DFT results

Crystal; Space group; Method; Volume [Å³/atom]; experiment
tetragonal Rb2HgO2; I4/mmm, #139; r2SCAN meta-GGA; 24.5; volume 24.20 Å³/atom (diffraction)